First-principles data

## Ta3SBr7 in Cm, +3% uniaxial strain along [010]
HSE12 results
calculated band-gap energy: 1.86 eV

## Cu3 Mo4 O12 Y1 in Im-3, #204
PBEsol results
calculated band-gap energy: 0.00 eV

## Ba1 La1 N1 O1 in R3m, #160, -2.4% biaxial strain in the (0001) plane, other dimensions held
r2SCAN+rVV10 results
calculated band-gap energy: 0.92 eV

## ordered Sn0.8Ge0.2Te in I4, #79, +2% biaxial strain in the (001) plane
HSE06 results
calculated band-gap energy: 0.82 eV

## Mg4 Se5 Sn1 in R-3m, #166, +3.38% shear strain between [0001] and [11-20]
HSE06 results
calculated band-gap energy: 1.34 eV

## O2 Se1 in P2_12_12_1, #19, at 2 GPa
r2SCAN0 results
calculated band-gap energy: 5.87 eV

## As1 Cu1 Se4 in C2/c, #15
PBEsol results
calculated band-gap energy: 0.00 eV

## Cd1 F6 Mo1 in R-3, #148, +0.8% biaxial strain in the (0001) plane
PBEsol0 results
calculated band-gap energy: 2.96 eV

## C1 Ge1 in P3m1, #156, at 2 GPa
r2SCAN results
calculated band-gap energy: 2.23 eV

## Li1 O1 in Cmce, #64
GW (G₀W₀@r2SCAN) results
calculated band-gap energy: 6.97 eV
lab value: Li1 O1 (P63/mmc): optical gap = 3.0 eV (powder, 295 K, UV/Vis diffuse reflectance)

## Mo4 Pt4 Ru4 Ta1 W3 in Immm, #71, -1.5% biaxial strain in the (001) plane
HSE06 results
calculated band-gap energy: 0.00 eV

## hcp Co in P6_3/mmc, #194, -0.8% uniaxial strain along [1-100]
HISS results
calculated band-gap energy: 0.00 eV
lab value: unstrained Co (P63/mmc): band gap = 0 eV (a metal, no gap)

## Fe3 N2 in I4/mmm, #139, spins alternating (110) planes
HSE06 results
calculated band-gap energy: 0.00 eV

## Pt3 S5 Se1 in R3, #146
HSE06+D3(BJ) results
calculated band-gap energy: 1.00 eV

## Ba1 In2 Te4 in I422, #97
HSE06 results
calculated band-gap energy: 1.63 eV

## 3R-Nb2CS2, +0.8% uniaxial strain along [11-20]
vdW-DF2 results
calculated band-gap energy: 0.00 eV
lab value: unstrained Nb2CS2 (MXene): band gap = 0 eV (a metal, no gap)